Calculated properties

- cubic BaFeO₃ in Pm3̄m, #221, under 6 GPa: rSCAN cell volume per atom 11.8 Å3/atom; vs experiment: BaFeO3 (R3m) at ambient pressure: volume 13.08 Å³/atom (293 K, diffraction)
- C15 NbCr2 in Fd-3m, -1.2% uniaxial strain along [110]: PET-OMat-S (machine-learned potential) (remark: without LO-TO splitting) highest optical phonon frequency at Γ 393 cm⁻¹
- In₅N₄As in I4̄m2, #119: HSE06 hybrid DFT cell volume per atom 17.6 Å3/atom
- distrontium cuprate (Sr₂CuO₃) in Immm, #71: DFT-LDA N(E) within ~0.4 eV of EF 0.125 states/eV per atom
- InSnBi in F4̄3m, #216: r2SCAN meta-GGA lattice constant a 7.392 angstrom, density ρ 7.276 g/cm^3, avg. NN distance rNN 3.201 angstrom
- Mg₃Pt₂Ag in P4/mmm, #123: HSE06 hybrid DFT N(E) within ~0.2 eV of EF 0.223 states/eV per atom
- Cr₄Ru in I4/m, #87, biaxially strained by +1% in the (001) plane: r2SCAN meta-GGA theoretical energy band gap 0.00 eV
- NiRh₃Si₈ in Pm3̄m, #221: DFT-LDA theoretical energy band gap 0.00 eV
- Mg₃Rh₂Au in Cmmm, #65: GGA-PBEsol compression modulus 119 GPa
- Ag₂CdGeS₄ in I4̄, #82: PBEsol+D3(BJ) cell volume per atom 21.7 Å3/atom
- ZrAu₄ in I4/m, #87, cell parameters taken from TiAu₄: DFT-LDA N(E) within ~0.2 eV of EF 0.383 states/eV per atom
- LiRuBi₂O₆ in R3, #146: r2SCAN meta-GGA (remark: not the ground state) lowest optical phonon frequency at Γ (imaginary shown as negative) 80.40 cm⁻¹
- KLa₂NbO₆ in C2/m, #12, biaxially strained by +1% in the (001) plane: GGA-PBEsol strain energy 1.890 meV/atom, half-trace of the in-plane stress tensor (compression negative) 1.927 GPa
- Ti₄Ga₂CN in P3̄m1, #164: LAK theoretical energy band gap 0.00 eV
- Sr₂Ti₂SnO₈ in C2/m, #12: r2SCAN meta-GGA theoretical energy band gap 3.34 eV
- NiPtSb2 in P-3m1: GGA-PBEsol compression modulus 134 GPa